Calculated properties

According to r²SCAN, magnesium aluminate [Cmcm] (biaxial ε∥ = +1.2%, (001) plane) has a volume of 9 Å³ per atom. In the lab, unstrained MgAl2O4 (Fd-3m) shows a volume of 9.42 Å³/atom (diffraction).
According to r²SCAN, Li3BiTe4 [I4/mmm] has a volume of 27 Å³ per atom.
According to DFT-LDA, Sr2TeSe2 [I4/mmm] has a hole mass (harmonic mean over directions) of 0.554 m_e and a median energy of the optical transitions of 3.716 eV.
At the HSE level, Cd4Zn2Se5Te [P3m1] shows a calculated smallest direct gap of 0.768 eV.
At the r²SCAN level, Ga5AsSe4 [Immm] shows a density of 6.130 g/cm³, a mean distance to the nearest neighbour of 2.679 Å, a lattice constant a of 3.832 Å, a lattice constant b of 5.430 Å, a lattice constant c of 19.25 Å and a mean distance from the Ga site to its 6 nearest neighbours of 2.717 Å.
According to PET-OMat-S (machine-learned potential), CsRbV2N4 [F-43m] (-3.6% biaxial strain in the (001) plane, other dimensions held) has an energy relative to the unstrained cell of 35.92 meV/atom and a mean in-plane stress, positive in tension of -9.335 GPa.
At the HSE level, Na2AuGaF6 [C2/m] (at the lattice parameters of Ag2AuGaF6) shows a calculated band gap of 4.3 eV.
According to PBEsol+DMFT, CaCo3CuB [P6/mmm] (+1.5% biaxial strain in (0001), no Poisson relaxation) has a largest lasting moment of a d shell in the paramagnet of 0.568 μB, a largest instantaneous moment of a d shell of 1.473 μB and a mass enhancement of the quasiparticles of 2.043.